First-principles data

formula, symmetry, case, method, remark, result, measured
hcp magnesium, "P6_3/mmc, no. 194", started as hcp, PBEsol, -, elastic constant C33 70.67 GPa; elastic constant C44 19.25 GPa; energy relative to the P63/mmc structure -6.48 meV/atom; Poisson's ratio (Hill average) 0.273; longitudinal speed of sound in a polycrystal 6.021 km/s; transverse speed of sound in a polycrystal 3.364 km/s, "C33 = 61.55 GPa (hexagonal, single crystal, 298 K), C44 = 16.3 GPa (hexagonal, single crystal, 298 K, adiabatic), Poisson's ratio = 0.291 (A3, 298 K), longitudinal speed of sound = 5797 m/s (hcp, polycrystal), transverse speed of sound = 3081 m/s (polycrystal, 298 K, as-extruded, textured, shear polarised along transverse direction, ultrasonic pulse)"
WMoS2Se2, P3m1, +1% biaxial strain in the (0001) plane, GFN1-xTB (tight binding), -, "hole mass (harmonic mean over directions) 0.629 m_e; energy relative to the unstrained cell 2.201 meV/atom; mean in-plane stress, positive in tension 1.896 GPa", -
Al2SiO5, "Cmcm, no. 63", -, PBEsol, doubtful: it includes the strain energy of another functional's geometry, energy relative to the P-1 structure 74.91 meV/atom, -
SnTi2O6, C222, -, SevenNet-l3i5 (machine-learned potential), without LO-TO splitting, highest zone-center phonon 944 cm-1, -
ZrNb2CN2, "I4/mmm, no. 139", -1.5% biaxial strain in the (110) plane, PBEsol, -, strain normal to the (110) plane 0.570 %, -
sodium arsenide, "Fm-3m, no. 225", -, GW (G₀W₀@PBE), -, calculated band gap 0.67 eV, -
CaMg2, "P6_3/mmc, no. 194", -, PET-OMat-S (machine-learned potential), -, shear modulus (Hill average) 13.69 GPa; Young's modulus (Hill average) 35.56 GPa; elastic constant C11 51.33 GPa; elastic constant C12 22.62 GPa; elastic constant C13 16.93 GPa; elastic constant C33 49.91 GPa, "shear modulus = 21.3 GPa (single crystal, Hill average of measured single-crystal elastic constants), C11 = 61.2 GPa, C12 = 15.9 GPa (hexagonal, single crystal, 298 K, adiabatic), C13 = 15 GPa (hexagonal, single crystal, 298 K, adiabatic), C33 = 65.5 GPa (single crystal, single-crystal measurement)"
Sc2CN, "R-3m, no. 166", -, LDA, -, elastic constant C13 122.9 GPa; elastic constant C33 337.4 GPa; elastic constant C44 132.4 GPa; Poisson's ratio (Hill average) 0.273; longitudinal speed of sound in a polycrystal 8.978 km/s; transverse speed of sound in a polycrystal 5.017 km/s, -
Co4B3, C2/c, +0.5% uniaxial strain along [100], PBEsol, -, magnetic moment 0.13 μB/atom, -
K6TaNbSe16, C2, -1% biaxial strain in the (001) plane, SevenNet-0 (machine-learned potential), -, volume 31.8 Å³/atom, -
w-boron nitride, "P6_3mc, no. 186", -0.75% biaxial strain in the (0001) plane, PBE+D3(BJ), without LO-TO splitting, highest zone-center phonon 1132 cm-1, "unstrained BN (hexagonal layered (h-BN), P63/mmc): highest zone-centre phonon = 1365 cm⁻¹ (powder, Raman spectroscopy)"
antimony sulfide, -, "two-dimensional crystal, +1% biaxial strain in its plane", PBEsol+D3, -, electron affinity 5.38 eV, -
MgZn3S4, "P3m1, no. 156", -, MACE-MPA-0+D3(BJ) (machine-learned potential), -, volume 20.2 Å³/atom, -
AuCuSbBi, "P3m1, no. 156", -, PET-OMat-S (machine-learned potential), -, bulk modulus 74 GPa, -
Sc2AlN3, "C2/m, no. 12", -, SevenNet-0 (machine-learned potential), without LO-TO splitting, highest zone-center phonon 765 cm-1, -
Ta3NbO10, Pm, +2.4% biaxial strain in the (001) plane, LDA, doubtful, hole mass (harmonic mean over directions) 5.435 m_e, -
Zn2SeS, "P3m1, no. 156", "+2% uniaxial strain along [11-20], other dimensions held", PBEsol, -, lowest optical phonon at the zone centre (negative if imaginary) 45.42 cm⁻¹; mean electronic relative permittivity 6.658; long-wavelength refractive index (mean over directions) 2.580, -
Ti2CrSi6, "C222, no. 21", -, PBE, -, volume 13.4 Å³/atom, -
ZrNbN2, "P4/mmm, no. 123", "-3.6% biaxial strain in the (110) plane, other dimensions held", PBE, without LO-TO splitting, highest zone-center phonon 628 cm-1, -
Ga3AlSbAs3, "Pm, no. 6", -, SevenNet-0 (machine-learned potential), -, elastic Debye temperature 247.7 K, -
ScAgSTe, "Pmm2, no. 25", -, r²SCAN, -, formation energy -1.06 eV/atom, -
KMgSb, "P4/nmm, no. 129", -, HSE06, -, calculated band gap 1.92 eV, -
simple cubic bismuth, -, -, optB88-vdW, -, calculated band gap 0.00 eV, "Bi (phase not stated): band gap = 0.8 eV (monolayer, planar honeycomb bonded to SiC(0001), topologically nontrivial gap)"
In, R-3m, -, PBEsol, -, density of states within about 0.2 eV of the Fermi level 0.512 states/eV per atom, -